Computed values

compound & space group & case & theory & result & lab value \\
\hline
pyrite-type zinc disulfide(001) slab & - & 12.0 Å thin film & DFT-LDA & CBM depth below vacuum 4.16 eV & - \\
TaAs₂ (tantalum diarsenide) & C2/m, No. 12 & - & SCAN & calculated ε(lowest unoccupied) − ε(highest occupied) 0.000 eV & - \\
tetragonal tin difluoride & - & - & SevenNet-l3i5 (machine-learned potential) & average volume per atom 19.1 Å³/atom & SnF2 (P212121): volume = 18.11 Å³/atom (diffraction) \\
Sn2GeSi9 & P31m & - & MACE-MPA-0 (machine-learned potential) & polycrystalline longitudinal sound velocity 6.128 km/s; polycrystalline transverse sound velocity 3.361 km/s; θ_D from the mean sound velocity 392.6 K & - \\